Calculated properties

| crystal | symmetry | case | method | remark | result | experiment |
|---|---|---|---|---|---|---|
| titanite-type CaGe2O5 | C2/c | -2.4% biaxial strain in the (100) plane | DFT-PBEsol | - | harmonic average of the effective mass of holes over crystal directions 2.479 m_e; total energy per atom referenced to zero strain 14.35 meV/atom; avg. in-plane stress (+ = tension) -8.308 GPa | - |
| B2ClBr5 | Pm | - | evGW0@r2SCAN | - | calculated lowest direct bandgap 7.601 eV | - |
| Pb3TaZr2O9 | P-3m1 | on the lattice of Pb3TaTi2O9 | vdW-DF | - | DOS within ~0.4 eV of E_F 0.293 states/eV per atom | - |
| Zr3Mn2Pd | P4/mmm | - | DFT-HSE06 | doubtful: it includes the strain energy of another functional's geometry | heat of formation 0.10 eV per atom | - |
| K2AuCuSe2 | C2/m | - | DFT-PBEsol | - | average volume per atom 30.4 A^3/atom | - |
| GeCl4 | I-42m | at 6 GPa | rVV10 | - | average volume per atom 21.7 A^3/atom | GeCl4 (P21/c) at ambient pressure: volume = 29.76 Å³/atom (193 K, diffraction) |
| HfSn3O8 | P2 | at 12 GPa | DFT-r2SCAN | doubtful | harmonic average of the effective mass of holes over crystal directions 2.320 m_e | - |
| Sc6CoSe2 | P-62m | - | DFT-PBEsol | - | DOS within ~0.2 eV of E_F 1.207 states/eV per atom | - |